First-principles data

Task: estimate the r²SCAN+rVV10 result for monoclinic Lu₃CuAg₂O₆ (C2/m).
Answer: cell volume per atom 15.1 Å3/atom

Task: estimate the MN12-SX result for rhombohedral BaPbSSe (R3m).
Answer: calculated energy band gap 2.52 eV

Q: What does DSH+SOC give for orthorhombic LuTaN₂O (Ima2)?
A: The calculated energy band gap is 2.17 eV.

Q: What does rVV10 give for W4SeTe7 (Cm) (-0.8% uniaxial strain along [001])?
A: The elastic strain energy is 0.625 meV per atom and the stress along the uniaxial loading direction (positive for tension) is -0.968 GPa.

Q: What does HSE06 give for MgCd2S2Te (P3m1)?
A: The heat of formation is -0.89 eV per atom.

Task: estimate the optB88-vdW result for monoclinic Pb₄Se₂STe (Cm) (uniaxially strained by +2% along [001]) (remark: without LO-TO splitting).
Answer: maximum zone-center phonon frequency (no LO-TO splitting) 163 1/cm

Q: What does SCAN+rVV10 give for Mg2Si2AsP3 (C2) (remark: doubtful: it includes the strain energy of another functional's geometry)?
A: The MgSiP₂–MgSiAs₂ mixing energy (I-42d endmembers as reference) is 2.598 meV per atom.

Task: estimate the r²SCAN result for rhombohedral CaAuZn₂ (R3m).
Answer: phonon resistivity ρ_ph perpendicular to c at T = 300 K 20.70 uOhm cm, ρ_ph(300 K) along c 68.61 uOhm cm, EPC constant λ 1.047 and 300 K electron mean free path 4.201 nm

Q: What does PET-OMAD-S (machine-learned potential) give for L12 TaRh₃ (uniaxial ε_[110] = -3.6%, ε_⊥ = 0) (remark: without LO-TO splitting)?
A: The maximum zone-center phonon frequency (no LO-TO splitting) is 277 1/cm.

Q: What does PBEsol give for orthorhombic Y₂InGe (Amm2)?
A: The DOS within ~0.2 eV of E_F is 0.686 states/eV per atom, the average Fermi velocity is 3.493 10⁵ m/s, the G_Hill is 46.65 GPa, the Young's modulus (Voigt–Reuss–Hill average) is 115.8 GPa, the direction-averaged Drude plasma frequency is 3.290 eV and the mean ρ_0 × λ over crystal directions is 17.97 10⁻¹⁶ Ω m².

Q: What does MACE-MPA-0 (machine-learned potential) give for monoclinic Pt₄PdAu (P2/m)?
A: The cell volume per atom is 16.0 Å3/atom.

Q: What does r²SCAN give for Pb2GeSn (Pmm2)?
A: The DOS within ~0.2 eV of E_F is 0.226 states/eV per atom.

Task: estimate the r²SCAN+D3(BJ)-ATM result for tetragonal ordered Hf₀.₅Zr₁.₅Au (P4mm).
Answer: cell volume per atom 20.7 Å3/atom

Task: estimate the TM result for orthorhombic InGaAl₃Sb₅ (Imm2).
Answer: cell volume per atom 29.9 Å3/atom

Q: What does HSE06 give for trigonal NaGeSb (P3m1)?
A: The calculated energy band gap is 0.44 eV.

Q: What does PBEsol give for tetragonal Au₂AlBSe₄ (I-4) (remark: without LO-TO splitting)?
A: The maximum zone-center phonon frequency (no LO-TO splitting) is 529 1/cm.

Task: estimate the r²SCAN result for cubic Bi₃InO (Pm-3m) (remark: doubtful).
Answer: lowest zone-center optical phonon frequency (negative if imaginary) -64.06 1/cm

Q: What does LDA+SOC give for FrNa2AsS4 (I-42m) (+2.25% biaxial strain in the (100) plane)?
A: The calculated energy band gap is 1.99 eV.

Task: estimate the PBEsol result for tetragonal MoCu₃ (P4/mmm).
Answer: heat of formation 0.11 eV per atom

In experiments on unstrained CrCl3 (hexagonal), the ordered moment is 2.7 μB (for Cr, neutron diffraction). In experiments on unstrained CrCl3 (monoclinic layered, C2/m), the optical gap is 3.1 eV (optical transmission).
Task: estimate the HSE06 result for rhombohedral CrCl₃ (chromium trichloride) (R-3c) (in the MoCl₃ lattice).
Answer: calculated minimum direct band gap 2.974 eV and largest on-site spin moment 2.914 μ_B

Task: estimate the PBEsol result for BaPdO3 (C2/m) (remark: doubtful).
Answer: conduction-band effective mass 1.07 mₑ

Q: What does PBEsol give for trigonal In₂Ga₂NSb₃ (P3m1) (sheared by +2.4% between the [11-20] and [0001] axes)?
A: The DOS within ~0.2 eV of E_F is 0.196 states/eV per atom, the elastic strain energy is 0.956 meV per atom and the τ is 0.488 GPa.

Q: What does r²SCAN+rVV10 give for tetragonal Pb₂ScNbO₆ (PSN) (P4/mmm)?
A: The heat of formation is -2.53 eV per atom.

Task: estimate the MACE-MPA-0 (machine-learned potential) result for tetragonal In₃O₄I (P4/mmm).
Answer: heat of formation -1.27 eV per atom

Task: estimate the PBEsol result for cubic perovskite potassium tantalum oxide (sheared by +2.4% between the [110] and [001] axes).
Answer: elastic strain energy 2.268 meV per atom and τ 2.393 GPa

Task: estimate the TASK result for tetragonal Pt₄Pd₃Si (I4/mmm) (sheared by +1.12% between the [110] and [001] axes).
Answer: DOS within ~0.2 eV of E_F 0.924 states/eV per atom

Task: estimate the HSE06 result for monoclinic MgPb₄Se₅ (C2/m).
Answer: calculated minimum direct band gap 1.315 eV

Q: What does rVV10 give for trigonal Ti₂Mo₂S₅Te₃ (P3m1) (uniaxial ε_[1-100] = +2.25%, ε_⊥ = 0)?
A: The lowest zone-center optical phonon frequency (negative if imaginary) is 12.72 1/cm.

As measured, unstrained ZnP2 (P43212) has a band gap of 2.1 eV (single crystal, indirect gap).
Q: What does HISS give for α-zinc diphosphide (uniaxial ε_[001] = -2.25%, ε_⊥ = 0)?
A: The calculated energy band gap is 2.39 eV.

Q: What does DD-RSH-CAM give for Ba2CaTe3 (P-3m1)?
A: The calculated minimum direct band gap is 3.200 eV.

Task: estimate the PBEsol result for monoclinic InGaNSb (Pm) (in the InGaNAs lattice) (remark: without LO-TO splitting).
Answer: maximum zone-center phonon frequency (no LO-TO splitting) 666 1/cm

Q: What does PET-OMAD-S (machine-learned potential) give for orthorhombic TiNbGe₄ (F222) (remark: without LO-TO splitting)?
A: The maximum zone-center phonon frequency (no LO-TO splitting) is 295 1/cm.